Calculations on Hf3Pt2SSe9 (P3m1) (uniaxial strain ε = -1% along [1-100]) with rVV10 (remark: without LO-TO splitting) yield a highest optical phonon frequency at Γ of 287 cm-1.
With DFT-r2SCAN, we obtain for 1T-PdSe2 (P-3m1) (remark: without LO-TO splitting) a highest optical phonon frequency at Γ of 231 cm-1. Experiment gives PdSe2 (orthorhombic puckered pentagonal layered, Pbca) a highest zone-centre phonon of 271.5 cm⁻¹ (300 K, Raman).
With DFT-r2SCAN, we obtain for SrLi2Al3 (P6/mmm) (remark: without LO-TO splitting) a highest optical phonon frequency at Γ of 440 cm-1.
With MACE-MPA-0 (machine-learned potential), we obtain for Pb2MgSn3Se6 (C2/m) (remark: without LO-TO splitting) a highest optical phonon frequency at Γ of 235 cm-1.